{"formula": "Ag5SiO4", "sg": "Pnnm, orthorhombic", "xc": "HSE06", "atomic volume [Å^3/atom]": 14}
{"formula": "Tl2MgCl8", "sg": "C2/m, monoclinic", "xc": "r²SCAN+rVV10", "atomic volume [Å^3/atom]": 26}
{"formula": "LiPt7", "sg": "Fm-3m, cubic", "xc": "PBEsol", "atomic volume [Å^3/atom]": 15, "measured": "volume = 14.41 Å³/atom (diffraction)"}
{"formula": "Hf3Ge2", "sg": "P4/mbm, tetragonal", "xc": "r²SCAN", "atomic volume [Å^3/atom]": 19}
{"formula": "Hf2Ti3N4", "sg": "P-3m1, trigonal", "xc": "r²SCAN+rVV10", "atomic volume [Å^3/atom]": 11}
{"formula": "HfTaSe", "sg": "P4/nmm", "xc": "r²SCAN+D4", "atomic volume [Å^3/atom]": 20}
{"formula": "MgNb18Ga11", "sg": "C2, monoclinic", "xc": "r²SCAN", "atomic volume [Å^3/atom]": 17}
{"formula": "Th3Pb", "sg": "Pm-3m, cubic", "xc": "r²SCAN", "atomic volume [Å^3/atom]": 31}
{"formula": "CaCu3S3", "sg": "R-3", "xc": "r²SCAN", "atomic volume [Å^3/atom]": 18}
{"formula": "Cd8Si8Sb15N", "sg": "C2, monoclinic", "xc": "HSEsol", "atomic volume [Å^3/atom]": 28}
{"formula": "Tb2PdAg", "sg": "Fm-3m, cubic", "xc": "r²SCAN", "atomic volume [Å^3/atom]": 23}
{"formula": "K2Cu5Te5", "sg": "Cmcm, orthorhombic", "xc": "r²SCAN+rVV10", "atomic volume [Å^3/atom]": 25}
{"formula": "Ra3Ru2O7", "sg": "I4/mmm, tetragonal", "xc": "r²SCAN", "atomic volume [Å^3/atom]": 15}
{"formula": "AgCrZrS4", "sg": "Imma, orthorhombic", "xc": "r²SCANh", "atomic volume [Å^3/atom]": 21}
{"formula": "Sr3AlSb3", "sg": "Cmce", "xc": "LDA", "atomic volume [Å^3/atom]": 32}
{"formula": "SnO", "sg": "Cmce, orthorhombic", "xc": "rev-vdW-DF2", "atomic volume [Å^3/atom]": 18, "measured": "SnO (P4/nmm): volume = 17.46 Å³/atom (diffraction)"}